Simulation summary

In the lab, BaZnO2 (P3121) shows a volume of 17.00 Å³/atom (diffraction). With r2SCAN+rVV10, we obtain for barium zinc oxide (BaZnO2) (P3_121) an atomic volume of 16.6 Å3/atom. In experiments on AlTaO4 (Pbcn), the volume is 10.06 Å³/atom (diffraction). With r2SCAN, we obtain for alumotantite (aluminum orthotantalate) an atomic volume of 10.0 Å3/atom. Calculations on GdPb3 (Pm-3m) with r2SCAN yield a largest local moment of 7.18 μ_B, a Js of 0.00 T, a magnitude of the spin polarization at the Fermi level of 0.00 % and an energy advantage of parallel spin alignment over the best alternative arrangement of -19 meV per magnetic atom. Calculations on Ga4Co2Mn (0001) (R-3m) with r2SCAN yield a surface energy σ of 1.57 J/m^2. With r2SCAN, we obtain for Zn7Ca2 (11-20) (R-3m) a surface energy σ of 1.00 J/m^2. With r2SCAN, we obtain for CuNi3O6 (R3) a net spin moment of 0.10 Bohr magnetons per atom. Calculations on the (101) surface of Ba3SiO5 (I4/mcm) with r2SCAN+rVV10 yield a surface energy σ of 0.98 J/m^2. With DD-RSH-CAM with spin-orbit coupling, we obtain for Ba3Si4P6 (P2_1/m) a computed band-gap energy of 1.13 eV.